## SrHfSi3O9 (P-6c2)
SevenNet-0 (machine-learned potential) results
volume: 14 Å^3/atom

## Ni7PtGeSi3 (Pm)
DFT-LDA results
volume: 11 Å^3/atom

## PtPdSi2 (Pmc21)
MACE-MPA-0 (machine-learned potential) results
volume: 15 Å^3/atom

## HfMoO5 (Pmc21)
GGA-PBEsol results
volume: 17 Å^3/atom

## lanthanum tantalate (P2/c)
PET-OMat-S (machine-learned potential) results
volume: 14 Å^3/atom
observed: LaTaO4 (Cmc21): volume = 13.61 Å³/atom (diffraction)

## In2Ga3As4Sb (R3m)
PET-OMAD-S (machine-learned potential) results
volume: 26 Å^3/atom

## SrCa7 (P-6m2)
r2SCAN meta-GGA results
volume: 45 Å^3/atom

## MgSnSi2O6 (C2/c)
r2SCAN meta-GGA results
volume: 12 Å^3/atom

## rock-salt TiN (Fm-3m)
PET-MAD-S 1.6 (machine-learned potential) results
volume: 10 Å^3/atom
observed: volume = 9.51 Å³/atom (diffraction)

## WVO4 (Cmmm)
GGA-PBE results
volume: 11 Å^3/atom

## rhodium aluminide (R-3m)
GGA-PBE results
volume: 14 Å^3/atom

## Zr2Se3S3 (Pm)
PBE+D3(BJ) results
volume: 22 Å^3/atom

## B2AsN (P-4m2)
r2SCAN meta-GGA results
volume: 10 Å^3/atom

## Al3PAs2 (Imm2)
GGA-PBE results
volume: 23 Å^3/atom

## ScVSi4 (F222)
GGA-PBEsol results
volume: 14 Å^3/atom

## RuIr (R-3m)
GGA-PBEsol results
volume: 14 Å^3/atom

## TiW7 (Cmmm)
EAM (force field) results
volume: 16 Å^3/atom

## α-copper indium diselenide
DFT-LDA results
volume: 24 Å^3/atom
observed: volume = 24.29 Å³/atom (diffraction)

## Ta2As3P (Cm)
MACE-MPA-0+D3(BJ) (machine-learned potential) results
volume: 17 Å^3/atom

## NaNbSe2 (P63/mmc)
GGA-PBEsol results
volume: 20 Å^3/atom
observed: volume = 20.10 Å³/atom (diffraction)

## zirconium titanate (P21212)
PET-MAD-S 1.6 (machine-learned potential) results
volume: 11 Å^3/atom

## Cr3Fe (Fm-3m)
MEAM (force field) results
remark: not the ground state
volume: 12 Å^3/atom

## SnGe2Si21 (Cm)
GGA-PBEsol results
volume: 21 Å^3/atom

## calcite-type indium orthoborate
SevenNet-0 (machine-learned potential) results
volume: 11 Å^3/atom
observed: volume = 10.36 Å³/atom (296 K, diffraction)